DFT results

Ba3Al2TiO8 (Cm) by GGA-PBEsol => lattice constant a 14.27 Å, lattice constant b 3.825 Å, lattice constant c 7.865 Å, density 5.203 g/cm³, mean distance to the nearest neighbour 1.978 Å, β of the conventional cell 107.4 °
rutile HfO2 (P4_2/mnm), (001) biaxial strain, ε = -3% by GGA-PBE => lattice constant a 4.730 Å, lattice constant c 3.307 Å, density 9.451 g/cm³, mean distance to the nearest neighbour 2.053 Å, shortest distance from O to its first shell of neighbours 2.053 Å, longest distance from O to its first shell of neighbours 2.098 Å; vs lab value: unstrained HfO2 (tetragonal, P42/nmc): density = 10.1 g/cm³
BaMoS4 (I4_1/a), -3% strain applied along the [001] axis by r²SCAN => lattice constant a 6.554 Å, lattice constant c 15.84 Å, density 3.528 g/cm³, mean distance to the nearest neighbour 2.366 Å, shortest distance from Ba to its first shell of neighbours 3.258 Å, longest distance from Ba to its first shell of neighbours 3.262 Å
ZnBi2O6 (P42/mnm) by GGA-PBE => lattice constant a 4.939 Å, lattice constant c 9.932 Å, density 7.940 g/cm³, mean distance to the nearest neighbour 2.120 Å, shortest distance from O to its first shell of neighbours 2.114 Å, longest distance from O to its first shell of neighbours 2.158 Å; vs lab value: a = 4.841, c = 9.751 Å (trirutile, X-ray diffraction)
Mo3Al8 (C2/m), -2% strain applied along the [010] axis by r²SCAN => lattice constant a 9.217 Å, lattice constant b 3.558 Å, lattice constant c 10.10 Å, density 5.143 g/cm³, mean distance to the nearest neighbour 2.607 Å, shortest distance from Mo to its first shell of neighbours 2.529 Å; vs lab value: unstrained Mo3Al8 (monoclinic, C2/m): density = 5.049 g/cm³ (phase stable above 1403 K, X-ray)
MgNiH2 (P4/mmm) by GGA-PBEsol => lattice constant a 3.252 Å, lattice constant c 3.152 Å, density 4.235 g/cm³, mean distance to the nearest neighbour 1.786 Å, shortest distance from Ni to its first shell of neighbours 1.626 Å, longest distance from Ni to its first shell of neighbours 1.626 Å
Cs2Ag4Cl4IBr (Pm) by GGA-PBEsol => lattice constant a 7.740 Å, lattice constant b 5.754 Å, lattice constant c 8.818 Å, density 4.662 g/cm³, mean distance to the nearest neighbour 2.742 Å, β of the conventional cell 108.4 °
Mn2Ir2O7 (Fd-3m) by PBE+U => lattice constant a 10.03 Å
Al2TaNbS8 (C2), -3% biaxial strain in the (001) plane by GGA-PBEsol => lattice constant a 7.476 Å, lattice constant b 9.638 Å, lattice constant c 7.909 Å, density 3.405 g/cm³, mean distance to the nearest neighbour 2.261 Å, shortest distance from Nb to its first shell of neighbours 2.271 Å
FeGa3 (P4_2/mnm) by r²SCAN => lattice constant a 6.186 Å, lattice constant c 6.489 Å, density 7.089 g/cm³, mean distance to the nearest neighbour 2.352 Å, shortest distance from Fe to its first shell of neighbours 2.333 Å, longest distance from Fe to its first shell of neighbours 2.747 Å; vs lab value: a = 6.26, c = 6.58 Å (diffraction)
CdZn3S2Se2 (P3m1), under an applied pressure of 8 GPa by GGA-PBE => lattice constant a 3.856 Å, lattice constant c 12.93 Å, density 5.292 g/cm³, mean distance to the nearest neighbour 2.353 Å
In2AsN (P-4m2), (001) biaxial strain, ε = -1% by r²SCAN => lattice constant a 3.888 Å, lattice constant c 5.609 Å, density 6.238 g/cm³, mean distance to the nearest neighbour 2.327 Å, shortest distance from In to its first shell of neighbours 2.247 Å, longest distance from In to its first shell of neighbours 2.247 Å
ordered Si0.5Ge0.5 (Cc) by GGA-PBEsol => lattice constant a 7.861 Å, lattice constant b 15.71 Å, lattice constant c 6.804 Å, density 3.899 g/cm³, mean distance to the nearest neighbour 2.385 Å, β of the conventional cell 125.3 °
Mo6GaSb (Pm-3) by GGA-PBE => lattice constant a 5.039 Å, density 9.956 g/cm³, mean distance to the nearest neighbour 2.553 Å
ordered Hf0.25Ti0.75O2 (C2/m), (100) biaxial strain, ε = -2% by GGA-PBEsol => lattice constant a 9.505 Å, lattice constant b 5.908 Å, lattice constant c 4.560 Å, density 5.837 g/cm³, mean distance to the nearest neighbour 1.942 Å, shortest distance from Ti to its first shell of neighbours 1.923 Å
ordered Zr1.5Ti0.5N (Pm), (010) biaxial strain, ε = -1.2% by GGA-PBEsol => lattice constant a 5.215 Å, lattice constant b 3.234 Å, lattice constant c 10.36 Å, density 6.646 g/cm³, mean distance to the nearest neighbour 2.153 Å, shortest distance from Ti to its first shell of neighbours 2.064 Å
SrMn4As6 (P-1) by GGA-PBE => lattice constant a 6.214 Å, lattice constant b 6.223 Å, lattice constant c 10.92 Å
HfSi (P6_3/mmc), under an applied pressure of 1.5 GPa by GGA-PBE => lattice constant a 3.718 Å, lattice constant c 6.643 Å, density 8.626 g/cm³, mean distance to the nearest neighbour 2.714 Å, shortest distance from Hf to its first shell of neighbours 2.714 Å, longest distance from Hf to its first shell of neighbours 2.714 Å; vs lab value: HfSi (FeB type, Pnma) at ambient pressure: density = 10.27 g/cm³
CrSiTe3, 2D sheet by GGA-PBEsol => lattice constant a 6.722 Å, mean distance to the nearest neighbour 2.519 Å, height between the outermost atoms 3.406 Å
RuRh (P2/m), +2.25% biaxial strain in the (010) plane by GGA-PBE => lattice constant a 6.543 Å, lattice constant b 2.687 Å, lattice constant c 6.557 Å, density 11.80 g/cm³, mean distance to the nearest neighbour 2.665 Å, shortest distance from Rh to its first shell of neighbours 2.686 Å
T2-Mo5B2Si, under an applied pressure of 10 GPa by r²SCAN => lattice constant a 5.968 Å, lattice constant c 10.96 Å, density 9.005 g/cm³, mean distance to the nearest neighbour 2.275 Å, shortest distance from Si to its first shell of neighbours 2.538 Å, longest distance from Si to its first shell of neighbours 2.741 Å; vs lab value: Mo5B2Si (I4/mcm) at ambient pressure: a = 6.027, c = 11.067 Å; Mo5B2Si (T2, tetragonal D8, I4/mcm) at ambient pressure: density = 8.8 g/cm³
TiVCl6 (P-31m), +0.8% strain applied along the [0001] axis by PBE+D3(BJ) => lattice constant a 6.130 Å, lattice constant c 5.798 Å, density 2.741 g/cm³, mean distance to the nearest neighbour 2.380 Å, shortest distance from Ti to its first shell of neighbours 2.378 Å, longest distance from Ti to its first shell of neighbours 2.378 Å
Na2In2GeS6 (Cc), -0.8% strain applied along the [001] axis by GGA-PBEsol => lattice constant a 12.07 Å, lattice constant b 7.925 Å, lattice constant c 12.17 Å, density 3.256 g/cm³, mean distance to the nearest neighbour 2.404 Å, shortest distance from Ge to its first shell of neighbours 2.214 Å; vs lab value: Na2In2GeS6 (Cc): a = 12.165, b = 7.821, c = 12.236 Å (single crystal, 293 K, single-crystal X-ray diffraction, on the paper's own axes); unstrained Na2In2GeS6 (monoclinic, Cc): density = 3.255 g/cm³ (from X-ray cell)
Hf3ZrO8 (P-42m) by GGA-PBE => lattice constant a 5.087 Å, lattice constant c 5.241 Å, density 9.238 g/cm³, mean distance to the nearest neighbour 2.063 Å
AgIn2 (R3m), +0.75% strain applied along the [11-20] axis by GGA-PBE (remark: doubtful: the cells may differ in a second way, such as a distortion that only some of them made, so their differences needn't come from the stated change) => lattice constant a 3.424 Å, lattice constant c 21.16 Å, density 7.817 g/cm³, mean distance to the nearest neighbour 2.919 Å, shortest distance from In to its first shell of neighbours 2.919 Å, longest distance from In to its first shell of neighbours 3.932 Å
SrPbTi2O6 (I-42m), (110) biaxial strain, ε = +1.5% by GGA-PBE => lattice constant a 5.598 Å, lattice constant c 8.046 Å, density 6.411 g/cm³, mean distance to the nearest neighbour 2.127 Å, shortest distance from Ti to its first shell of neighbours 1.960 Å, longest distance from Ti to its first shell of neighbours 2.011 Å
Cr2ZrTiN4 (Pmm2), +0.5% uniaxial strain along [010] by GGA-PBEsol => lattice constant a 3.047 Å, lattice constant b 4.293 Å, lattice constant c 5.865 Å, density 6.474 g/cm³, mean distance to the nearest neighbour 2.069 Å, shortest distance from N to its first shell of neighbours 2.027 Å
TiMo3N4 (P-6m2), +0.75% biaxial strain in the (0001) plane by GGA-PBE => lattice constant a 2.878 Å, lattice constant c 11.29 Å, density 8.033 g/cm³, mean distance to the nearest neighbour 2.157 Å, shortest distance from Ti to its first shell of neighbours 2.166 Å, longest distance from Ti to its first shell of neighbours 2.166 Å
alpha-Ti (P63/mmc), +0.5% biaxial strain in the (0001) plane by GGA-PBE => lattice constant a 2.954 Å, lattice constant c 4.630 Å, density 4.544 g/cm³, mean distance to the nearest neighbour 2.875 Å, shortest distance from Ti to its first shell of neighbours 2.875 Å, longest distance from Ti to its first shell of neighbours 2.954 Å; vs lab value: unstrained Ti (hexagonal, P63/mmc): a = 2.951, c = 4.685 Å; unstrained Ti (α, hcp, P63/mmc): density = 4.51 g/cm³ (293 K)
W3Ag (P2/m), -3% strain applied along the [010] axis by GGA-PBE => lattice constant a 2.714 Å, lattice constant b 4.415 Å, lattice constant c 5.645 Å, density 16.67 g/cm³, mean distance to the nearest neighbour 2.714 Å, shortest distance from Ag to its first shell of neighbours 2.714 Å
ordered Ga0.5Al0.5As (Cm), -1.6% strain applied along the [100] axis by GGA-PBEsol => lattice constant a 13.12 Å, lattice constant b 4.033 Å, lattice constant c 6.991 Å, density 4.490 g/cm³, mean distance to the nearest neighbour 2.444 Å, shortest distance from Al to its first shell of neighbours 2.440 Å
ordered Hf0.5Zr0.5S2, 2D sheet, uniaxial strain εxx = +1.6%, x ∥ shortest lattice vector by GGA-PBEsol => lattice constant a 3.671 Å, lattice constant b 6.235 Å, mean distance to the nearest neighbour 2.531 Å, height between the outermost atoms 2.877 Å, shortest distance from Hf to its first shell of neighbours 2.521 Å, longest distance from Hf to its first shell of neighbours 2.539 Å